Calculated properties

| formula | space group | case | functional | cell volume per atom [A^3/atom] | experiment |
|---|---|---|---|---|---|
| CuHg2AlS4 | I-42m | - | LDA | 20.9 | - |
| TiMoN | P4/nmm | - | r²SCAN | 11.8 | - |
| Sn3CdSe4 | P4/mmm | - | r²SCAN+SOC | 26.2 | - |
| SnNi5 | Cmmm | - | PET-OMat-S (machine-learned potential) | 12.2 | - |
| NbLaCa2O6 | R3 | at 8 GPa | mBEEF | 13.7 | - |
| AgYSe2 | P2/m | - | r²SCAN | 26.3 | - |
| Pt2VHf | Imma | - | HSE06 | 16.4 | - |
| Al5P2As3 | R3m | - | PET-MAD-S 1.6 (machine-learned potential) | 21.9 | - |
| Al2Ir3Sc | P4/mmm | - | PET-MAD-S 1.6 (machine-learned potential) | 14.5 | - |
| Ca2AgSn | Fm-3m | - | LDA | 24.4 | - |
| Ag2In4Ni2BiSb3 | C2 | - | r²SCAN | 22.1 | - |
| Al3Ga3InP7 | R3m | - | r²SCAN | 21.1 | - |
| Ca2PtH4 | I4/mmm | - | HSE06 | 12.3 | - |
| In4HgSb4S | R3m | ε_[1-100] = -1%, uniaxial | PBEsol | 32.8 | - |
| ZnO | P42/mnm | ε_[001] = +1.6%, uniaxial | PET-OMAD-S (machine-learned potential) | 12.4 | unstrained ZnO (P63mc): volume = 11.80 Å³/atom (diffraction) |
| CdPSeS2 | C2/m | - | PET-OMat-S+D3(BJ) (machine-learned potential) | 23.1 | - |
| MgSiN2 | R-3m | - | revTPSS | 13.1 | - |
| NiPtY | Imma | - | r²SCAN+rVV10 | 16.7 | - |
| CaBaS2 | R-3m | +0.8% equibiaxial strain in (0001) | HSE06 | 28.0 | - |
| FeCoGe4 | Cmmm | - | r²SCAN | 16.6 | - |
| SnS2 | P21/c | - | r²SCAN+D3(BJ) | 27.5 | - |
| Hf2ZrC2 | Immm | - | r²SCAN+D3(BJ) | 15.1 | - |
| Ba2NI | R-3m | - | PBEsol | 30.5 | - |
| Ga2AgNaTe4 | I-4 | -1.5% equibiaxial strain in (001) | WC | 31.5 | - |